{"compound": "rhombohedral MnPTe3", "space_group": "R-3, #148", "method": "r²SCAN", "magnetization μ_0M (r2SCAN) [T]": 0.00}
{"compound": "rhombohedral HfGeBr6", "space_group": "R-3, #148", "method": "HSE06+D3", "theoretical density [g/cm³]": 5.29}
{"compound": "Ba2ScSbO6", "space_group": "Fm-3m", "experiment": "band gap = 4.2 eV (powder, diffuse reflectance)", "method": "PBE", "calculated band-gap energy [eV]": 3.25}
{"compound": "monoclinic ScRh3B", "space_group": "Pm, #6", "method": "r²SCAN", "remark": "the magnetic order is undecided", "total magnetic moment per atom [μB/atom]": 0.03}
{"compound": "orthorhombic potassium trichlorocuprate(I) (K2CuCl3)", "space_group": "Pnma, #62", "method": "r2SCAN+rVV10", "volume per atom [Å³/atom]": 24.9}
{"compound": "tetragonal Tl3HgBr5", "space_group": "I4/mcm, #140", "method": "r2SCAN+rVV10", "K0 [GPa]": 22}
{"compound": "rhombohedral NaCuZnTe2", "space_group": "R3m, #160", "method": "r²SCAN", "E_form [eV per atom]": -0.52}
{"compound": "pyrite-type manganese ditelluride", "space_group": "Pa-3, #205", "experiment": "density = 6.15 g/cm³ (from lattice constant)", "method": "r2SCAN+rVV10", "theoretical density [g/cm³]": 6.28, "decomposition energy (negative if stable) [meV/atom]": -16, "cohesive energy [eV per atom]": 3.23, "N(EF) [per eV per atom]": 0.05}
{"compound": "tetragonal hafnium tetrafluoride (HfF4)", "space_group": "I4/mmm, #139", "method": "r2SCAN+rVV10", "total magnetic moment per atom [μB/atom]": 0.00}
{"compound": "hexagonal HfMoSi", "space_group": "P-62m, #189", "system": "(10-10)-oriented surface", "method": "r²SCAN", "vacuum work function [eV]": 4.09}
{"compound": "rhombohedral SrGa2P2", "space_group": "R-3m, #166", "method": "r²SCAN", "calculated band-gap energy [eV]": 0.30}
{"compound": "orthorhombic KSrTaO4", "space_group": "Cmcm, #63", "method": "HSE06", "calculated band-gap energy [eV]": 4.29}